rhombohedral Al8PAs7 (space group R3), neutral arsenic antisite on the aluminum site (site 4 of 4), 64-site supercell; r²SCAN; theoretical widest gap near the Fermi level 0.827 eV; theoretical gap between filled and empty levels 0.827 eV
In6GaN7 (space group I-4m2); HSE06; theoretical widest gap near the Fermi level 0.717 eV; theoretical gap between filled and empty levels 0.717 eV
Cu2HgI4 (space group P-42m); HSE06 (remark: doubtful); theoretical widest gap near the Fermi level 1.411 eV [measured: Cu2HgI4 (I-42m): band gap 1.96 eV (film, optical measurement)]
tetragonal Cd2HgZnTe4 (space group P-42m), substitutional indium impurity at the mercury site, 1/4 substitution; PBEsol; theoretical widest gap near the Fermi level 0.260 eV; theoretical gap between filled and empty levels 0.000 eV
orthorhombic IrPTe (space group Pbca), substitutional nitrogen impurity at the phosphorus site, 1/8 substitution; r²SCAN+rVV10; theoretical widest gap near the Fermi level 0.735 eV; theoretical gap between filled and empty levels 0.735 eV
trigonal RbKTeF6 (space group P3), neutral xenon interstitial, 27-site supercell; r²SCAN; theoretical widest gap near the Fermi level 5.174 eV; theoretical gap between filled and empty levels 5.174 eV
rhombohedral Cd2HgSe3 (space group R3), substitutional gallium impurity at the cadmium site (site 2 of 2), 1/8 substitution; HSE06; theoretical widest gap near the Fermi level 0.353 eV; theoretical gap between filled and empty levels 0.000 eV
ScSe2, freestanding sheet; r²SCAN; theoretical widest gap near the Fermi level 1.953 eV; theoretical gap between filled and empty levels 1.953 eV
orthorhombic InAl2As3 (space group Pmn2_1), substitutional lead impurity at the indium site, 1/4 substitution; HSE06; theoretical widest gap near the Fermi level 0.565 eV; theoretical gap between filled and empty levels 0.000 eV
lithium niobite (LiNbO2); DD-r²SCANH; theoretical widest gap near the Fermi level 2.433 eV; theoretical gap between filled and empty levels 2.433 eV
scheelite-type BaMoO4 (space group I41/a); GW (G₀W₀@r²SCAN); theoretical widest gap near the Fermi level 6.630 eV; theoretical gap between filled and empty levels 6.630 eV [measured: optical gap 4.47 eV (scheelite, powder, ball-milled 30 min at 850 rpm, crystallite size 27 nm, UV-Vis absorption)]
triclinic In5GaSe3S3 (space group P1); vdW-DF3-opt2; theoretical widest gap near the Fermi level 0.497 eV; theoretical gap between filled and empty levels 0.497 eV
CuCdAlTe3 (space group Cm); HSE06; theoretical widest gap near the Fermi level 1.465 eV; theoretical gap between filled and empty levels 1.465 eV
Cd2Hg5Te7 (space group I-4m2), Zn substituting for Hg (site 1 of 3), 1 in 10; HSE06; theoretical widest gap near the Fermi level 0.411 eV; theoretical gap between filled and empty levels 0.411 eV
trigonal GaAl3As3Sb (space group P3m1); DD-RSH-CAM; theoretical widest gap near the Fermi level 0.997 eV; theoretical gap between filled and empty levels 0.997 eV
delafossite AgInO2 (space group R-3m); revM11; theoretical widest gap near the Fermi level 7.280 eV; theoretical gap between filled and empty levels 7.280 eV [measured: band gap 1.9 eV (α, delafossite)]